Compound; Space group; System; observed; Method; Remark; Result
MgZn2WN4; I-42m; -; -; DFT-r2SCAN; -; "lattice constant a 4.701 Å; lattice constant c 8.984 Å; density 6.605 g/cm³; mean distance to the nearest neighbour 1.942 Å"
InGa3P4; Pm; -; -; DFT-HSE06; -; "lattice constant a 6.473 Å; lattice constant b 3.924 Å; lattice constant c 6.822 Å; density 4.292 g/cm³; mean distance to the nearest neighbour 2.384 Å; β of the conventional cell 90.01 °"
A15 Ta3Sn; -; -; a = 5.278 Å (X-ray diffraction); DFT-r2SCAN; -; "lattice constant a 5.295 Å; density 14.80 g/cm³; mean distance to the nearest neighbour 2.725 Å; shortest distance from Sn to its first shell of neighbours 2.960 Å; longest distance from Sn to its first shell of neighbours 2.960 Å"
Ti2Ir; I4/mmm; -; -; DFT-r2SCAN; -; "lattice constant a 3.058 Å; lattice constant c 9.773 Å; density 10.46 g/cm³; mean distance to the nearest neighbour 2.681 Å"
rock-salt columbium carbide; -; -; a = 4.44 Å (NaCl type), density 7.8 g/cm³ (face-centred cubic); DFT-PBEsol; -; "lattice constant a 4.450 Å; density 7.909 g/cm³; mean distance to the nearest neighbour 2.225 Å; shortest distance from Nb to its first shell of neighbours 2.225 Å; longest distance from Nb to its first shell of neighbours 2.225 Å"
beta-tellurium(VI) oxide; -; +1% uniaxial strain along [0001]; unstrained TeO3 (R-3c): a = 4.908, c = 13.061 Å (diffraction), density 5.07 g/cm³; DFT-r2SCAN; -; "lattice constant a 4.923 Å; lattice constant c 13.21 Å; density 6.309 g/cm³; mean distance to the nearest neighbour 1.919 Å; shortest distance from Te to its first shell of neighbours 1.919 Å; longest distance from Te to its first shell of neighbours 1.919 Å"
SrHg2Al2; Fmmm; -; -; DFT-r2SCAN; -; "lattice constant a 6.199 Å; lattice constant b 6.208 Å; lattice constant c 12.15 Å; density 7.711 g/cm³; mean distance to the nearest neighbour 2.857 Å; mean distance from Hg to its 5 nearest neighbours 2.747 Å"
InGaSe2Te; Cm; -1.5% biaxial strain in the (001) plane; -; r2SCAN+D3(BJ); -; "lattice constant a 6.869 Å; lattice constant b 3.969 Å; lattice constant c 20.14 Å; density 5.722 g/cm³; mean distance to the nearest neighbour 2.545 Å; shortest distance from Ga to its first shell of neighbours 2.325 Å"
Rb2BiSbO4; C2; -1.5% uniaxial strain along [100]; -; DFT-r2SCAN; -; "lattice constant a 7.952 Å; lattice constant b 8.792 Å; lattice constant c 5.781 Å; density 5.567 g/cm³; mean distance to the nearest neighbour 2.226 Å; shortest distance from Bi to its first shell of neighbours 2.084 Å"
Bi2Si2O7; C2/m; at 12 GPa; -; DFT-r2SCAN; -; "lattice constant a 6.955 Å; lattice constant b 7.994 Å; lattice constant c 4.765 Å; density 7.408 g/cm³; mean distance to the nearest neighbour 1.727 Å"
La5LiS8; I-4; -; -; DFT-r2SCAN; -; "lattice constant a 8.698 Å; lattice constant c 8.777 Å; density 4.792 g/cm³; mean distance to the nearest neighbour 2.883 Å; mean distance from La to its 8 nearest neighbours 3.019 Å"
InSbSe3; Cmc21; +3% uniaxial strain along [100]; unstrained InSbSe3 (α, orthorhombic): density 6.11 g/cm³ (calculated from lattice parameters); r2SCAN+D3(BJ); -; "lattice constant a 4.070 Å; lattice constant b 19.55 Å; lattice constant c 6.733 Å; density 5.870 g/cm³; mean distance to the nearest neighbour 2.731 Å; shortest distance from Se to its first shell of neighbours 2.667 Å"
PbCd4TeSe4; Cm; -; -; DFT-r2SCAN; doubtful: two programs disagree under PBEsol; lattice constant a 22.96 Å
Ra2AsI; R-3m; -3% uniaxial strain along [11-20]; -; DFT-r2SCAN; -; "lattice constant a 4.970 Å; lattice constant c 26.07 Å; density 5.953 g/cm³; mean distance to the nearest neighbour 3.460 Å; shortest distance from As to its first shell of neighbours 3.337 Å; longest distance from As to its first shell of neighbours 3.375 Å"
ordered YSe0.5S0.5; R3m; -; -; DFT-r2SCAN; -; "lattice constant a 3.908 Å; lattice constant c 20.62 Å; density 5.277 g/cm³; mean distance to the nearest neighbour 2.771 Å; mean distance from Y to its 6 nearest neighbours 2.840 Å"
La2Rh; R-3m; -1.6% biaxial strain in the (0001) plane; -; DFT-r2SCAN; -; "lattice constant a 4.179 Å; lattice constant c 19.10 Å; density 6.566 g/cm³; mean distance to the nearest neighbour 2.861 Å; shortest distance from Rh to its first shell of neighbours 2.861 Å; longest distance from Rh to its first shell of neighbours 2.861 Å"